Simulation summary

AgInTe2 (space group I-42d) | AM05 | lattice parameter a: 6.446 Å | lattice parameter c: 12.852 Å [measured: a = 6.42, c = 12.59 Å (chalcopyrite, 298 K)]
Na2In2GeSe6 (space group Cc) | B3LYP | lattice parameter a: 13.018 Å | unit-cell edge length b: 8.445 Å | lattice parameter c: 13.262 Å | unit-cell angle β: 108.52 deg
CaMgSi (space group Pnma) | DFT (PBE) | lattice parameter a: 7.470 Å | unit-cell edge length b: 4.430 Å | lattice parameter c: 8.316 Å [measured: a = 7.475, b = 4.427, c = 8.315 Å (296 K, diffraction, on the paper's own axes)]
ErCl3 (space group C2/m) | rev-vdW-DF2 | lattice parameter a: 6.760 Å | unit-cell edge length b: 11.666 Å | lattice parameter c: 6.356 Å | unit-cell angle β: 110.71 deg
kesterite Cu2ZnGeS4 (space group I-4) | optB86b-vdW | lattice parameter a: 5.324 Å | lattice parameter c: 10.566 Å [measured: a = 5.342, c = 10.51 Å (X-ray diffraction)]
Eu (space group Im-3m) | vdW-DF2 | lattice parameter a: 4.429 Å
Na2Ti6O13 (space group C2/m) | DFT (PBE) | lattice parameter a: 15.265 Å | unit-cell edge length b: 3.752 Å | lattice parameter c: 9.284 Å | unit-cell angle β: 99.23 deg
full-Heusler Ni2ZrSn | HSE06 hybrid DFT | lattice parameter a: 6.254 Å [measured: a = 6.276 Å (diffraction)]
CdSc2S4 thiospinel | LAK | lattice parameter a: 10.875 Å [measured: a = 10.733 Å (spinel)]
MnI2 (space group P-3m1) | rVV10 | lattice parameter a: 4.152 Å | lattice parameter c: 6.750 Å [measured: a = 4.146, c = 6.829 Å (CdI2 type, 298 K)]
NdPO4 (space group P21/c) | HSE06+D3 | lattice parameter a: 6.365 Å | unit-cell edge length b: 6.927 Å | lattice parameter c: 8.085 Å | unit-cell angle β: 126.25 deg [measured: b = 6.95 Å (diffraction, on the paper's own axes)]
Li2MoO3(TeO3) (space group P21/c) | RPBE | lattice parameter a: 5.494 Å | unit-cell edge length b: 13.732 Å | lattice parameter c: 8.663 Å | unit-cell angle β: 123.95 deg
Ti3SiC2 (space group P63/mmc) | BEEF-vdW | lattice parameter a: 3.071 Å | lattice parameter c: 17.699 Å [measured: a = 3.07, c = 17.67 Å]
Tl4PbTe3 (space group I4/mcm) | DFT (PBE) | lattice parameter a: 8.992 Å | lattice parameter c: 13.482 Å [measured: a = 8.849, c = 13.059 Å (diffraction)]
C14 ZrAl2 (space group P63/mmc) | vdW-DF2 | lattice parameter a: 5.339 Å | lattice parameter c: 8.863 Å [measured: a = 5.282, c = 8.748 Å (Zn2Mg type)]
c-BN | r2SCAN0 | lattice parameter a: 3.590 Å [measured: a = 3.615 Å (zincblende, 298 K)]
EuCd2P2 (space group P-3m1) | r2SCAN+D3 | lattice parameter a: 4.308 Å | lattice parameter c: 7.050 Å [measured: a = 4.324, c = 7.179 Å (powder X-ray diffraction)]
CsCuZrS3 (space group Cmcm) | DFT (PBEsol) | lattice parameter a: 3.732 Å | unit-cell edge length b: 15.244 Å | lattice parameter c: 9.716 Å [measured: a = 3.781 Å (single crystal, 293 K, single-crystal X-ray diffraction, on the paper's own axes)]
BaTe4O9 (space group C2/c) | HSEsol | lattice parameter a: 19.467 Å | unit-cell edge length b: 4.490 Å | lattice parameter c: 23.011 Å | unit-cell angle β: 113.07 deg
Ba4Ge3S9Cl2 (space group P63) | r2SCAN+D3 | lattice parameter a: 9.800 Å | lattice parameter c: 12.067 Å [measured: a = 9.82, c = 12.054 Å (hexagonal)]
NaGe3P3 (space group Pmc21) | AM05 | lattice parameter a: 3.614 Å | unit-cell edge length b: 8.464 Å | lattice parameter c: 10.405 Å [measured: a = 3.628, b = 8.407, c = 10.332 Å (93 K, diffraction, on the paper's own axes)]
Na2Zn3(SeO3)4 (space group C2/c) | BEEF-vdW | lattice parameter a: 12.745 Å | unit-cell edge length b: 6.822 Å | lattice parameter c: 14.971 Å | unit-cell angle β: 89.93 deg
rhombohedral Bi2Te3 (space group R-3m) | vdW-DF-cx | lattice parameter a: 4.386 Å | lattice parameter c: 30.832 Å [measured: a = 4.38 Å (trigonal)]
K3Mo10O30 (space group C2/m) | PBE0 | lattice parameter a: 18.896 Å | unit-cell edge length b: 7.496 Å | lattice parameter c: 10.179 Å | unit-cell angle β: 119.96 deg